First-principles data

Experimentally, GaLiSe2 (Pna21) has a volume of 22.98 Å³/atom (diffraction). chalcopyrite GaLiSe2 was studied in DFT-PBE, where its volume equals 24.2 Å³ per atom.
K2SeBr6 in Fm-3m was studied in PBE0@PBE (remark: doubtful: the step to a band edge, which was taken from another method's bands, may not hold here), where its theoretical band gap equals 2.94 eV.
Within DFT-PBE, Hf2Ti3C2N3 in I4/mmm, tetragonal is found to have a lattice constant a of 3.155 Å, a lattice constant c of 21.89 Å, a density of 8.638 g/cm³, a mean distance to the nearest neighbour of 2.130 Å, a shortest distance from C to its first shell of neighbours of 2.160 Å and a longest distance from C to its first shell of neighbours of 2.384 Å.
LiSi in Fd-3m, cubic was studied in DFT-PBEsol (remark: without LO-TO splitting), where its highest zone-center phonon equals 352 cm⁻¹.
Within PBE+D3(BJ), Ag3AuI4 in P3m1 is found to have a hole mass (harmonic mean over directions) of 0.697 m_e.
Within WC, B2 NiTi (7.5 GPa) is found to have a density of states within about 0.2 eV of the Fermi level of 1.298 states/eV per atom, a mean Fermi velocity of 3.625 10⁵ m/s and an enthalpy relative to the P-6m2 structure of -271.8 meV/atom.
Within SevenNet-0 (machine-learned potential), ScLa3O6 in P3m1, trigonal (remark: without LO-TO splitting) is found to have a highest zone-center phonon of 610 cm⁻¹.
SnTi2Sr3O9 in P4/mmm, tetragonal was studied in DFT-PBEsol, where its volume equals 12.4 Å³ per atom.
Within PET-OMAD-S (machine-learned potential), CaF2 in Fm-3m, cubic (+1.5% strain applied along the [110] axis) is found to have an energy relative to the unstrained cell of 0.952 meV/atom and a uniaxial stress, positive in tension of 1.513 GPa.
Within DFT-PBE, WMnBaSiO6 in F-43m, cubic is found to have a density of states within about 0.2 eV of the Fermi level of 0.423 states/eV per atom, a spin polarisation near the Fermi level of 5.77 % and a largest spin moment on one atom of 3.873 μB.
GeSi2O6 in C2, monoclinic was studied in DFT (r2SCAN), where its theoretical band gap equals 5.41 eV.
Co2MoB4 in Immm, orthorhombic (+3% (010) biaxial strain) was studied in DFT-PBEsol, where its longest distance from B to its first shell of neighbours equals 2.048 Å and its strain normal to the (010) plane equals -2.142 %.